Benchmark for CeSF (P4/nmm)

### Volume
| source | value | notes |
|---|---|---|
| CHGNet 0.3.0 (machine-learned potential) | 18.23 Å³/atom | calculated |
| SevenNet-l3i5 (machine-learned potential) | 18.23 Å³/atom | calculated |
| PBEsol | 17.32 Å³/atom | calculated |
| MACE-MPA-0 (machine-learned potential) | 18.26 Å³/atom | calculated |
| vdW-DF2 | 19.78 Å³/atom | calculated |
| PBE | 18.43 Å³/atom | calculated |
| PET-OMat-S (machine-learned potential) | 18.38 Å³/atom | calculated |
| r2SCAN | 18.39 Å³/atom | calculated |
| measured | 18.58 Å³/atom | diffraction |

### Lattice constant a
| source | value | notes |
|---|---|---|
| PBEsol | 3.882 Å | calculated |
| measured | 4 Å | PbFCl type, X-ray powder diffraction |

### Lattice constant c
| source | value | notes |
|---|---|---|
| PBEsol | 6.896 Å | calculated |
| measured | 6.962 Å | diffraction |
| measured | 6.947 Å | diffraction |
| measured | 6.95 Å | PbClF type |
| measured | 6.951 Å | PbFCl type, X-ray powder diffraction |